Formula; Space group; Case; Functional; Result; observed
Ba1 O6 Sr1 Zr2; Amm2; +1% uniaxial strain parallel to [001]; PBEsol; "E_strain 0.788 meV atom⁻¹; σ_uniaxial (tensile > 0) 1.917 GPa"; -
Cu1 Mn1 Sb1; I4̄m2; -; PBE; "average DOS within approximately ±0.4 eV of the Fermi level 0.376 states/eV per atom; max. atomic spin moment m_s 3.944 μ_B"; Cu1 Mn1 Sb1 (F-43m): ordered moment = 3.8 μB (single crystal, for Mn, single-crystal neutron diffraction at low temperature)
Cd2CrO4; I4/mmm; at 10 GPa; PBE; "average DOS within approximately ±0.2 eV of the Fermi level 0.310 states/eV per atom; spin polarization ratio near the Fermi energy 84.76 %; max. atomic spin moment m_s 1.754 μ_B"; -
S2 Te2 V1 W1; P3m1; -; PBE+D3(BJ); magnetic moment per atom 0.1 μ_B/atom; -